Computed values

- MgRh4Al3 (P4/mmm): r2SCAN meta-GGA D$_{calc}$ 7.92 g/cm^3, energy relative to competing phases 12 meV/atom, E$_{coh}$ 5.33 eV/atom, DOS at the Fermi level 0.17 per eV per atom
- LiBa$_{2}$NpO$_{6}$ (I4/m, tetragonal): r2SCAN meta-GGA cell volume per atom 14.7 Å^3/atom
- Rb2Rh4P3 (I4/mmm): r2SCAN meta-GGA ω$_{max}$(Γ) without LO-TO splitting 396 cm⁻¹, lowest optic-mode frequency ω$_{opt}$,min 44 cm⁻¹, frequency ω for in-phase motion of rubidium and its periodic copies 71 cm⁻¹
- chalcopyrite CaGeN$_{2}$: a calculation of effective masses (r2SCAN on HSE06's structure, without spin-orbit coupling) m$_{h}$* along the lightest direction 0.51 mₑ, hole effective mass in the heaviest direction 2.16 mₑ, splitting between the top two valence bands at the VBM 0.67 eV, smallest splitting between the lowest and next conduction bands near the conduction band minimum 1.18 eV, minimum splitting between the top two valence bands near the VBM 0.57 eV
- orthorhombic germanium monosulfide: HSE06 hybrid DFT cell volume per atom 21.9 Å^3/atom; vs experimental value: volume = 20.54 Å³/atom (diffraction)
- Mg6Hg5 (Ibam): r2SCAN meta-GGA ΔH$_{f}$ -0.19 eV/atom
- BaPt$_{2}$Cd$_{4}$ (P4$_{2}$/mnm, tetragonal): DFT (PBEsol) fully quasi-harmonic average linear thermal expansivity at 300 K using the PBEsol functional 15.4 10⁻⁶/K, PBEsol percentage of the other modes' thermal expansion cancelled at 300 K by phonons that stiffen on expansion 1 %, mean linear CTE mismatch vs 21 × 10⁻⁶/K at 300 K (PBEsol) 7.0 10⁻⁶/K
- TbTaRu$_{2}$ (Fm$\bar{3}$m, cubic): HSE06 hybrid DFT (remark: 4f levels left out) computed bandgap energy 0.00 eV
- Na$_{5}$(HPO$_{4}$)(PO$_{4}$) (Pmn2$_{1}$, orthorhombic): r2SCAN meta-GGA magnetic moment per atom 0.00 μB per atom
- ilmenite-type CuVO$_{3}$ (R$\bar{3}$, rhombohedral): r2SCAN meta-GGA electronic dielectric constant 17.60, lowest optical phonon frequency at Γ 122 cm⁻¹, max. Gamma-point phonon frequency (incl. LO/TO splitting) 711 cm⁻¹, mean wavenumber of the polar vibrational modes 257 cm⁻¹
- YbNi$_{2}$Ge$_{2}$ (I4/mmm, tetragonal): r2SCAN meta-GGA D$_{calc}$ 9.09 g/cm^3, E$_{coh}$ 4.45 eV/atom, DOS at the Fermi level 0.87 per eV per atom
- Ba$_{2}$Rh$_{2}$I (P6$_{3}$/mmc, hexagonal): r2SCAN, from the optical spectrum Drude plasma frequency 1.85 eV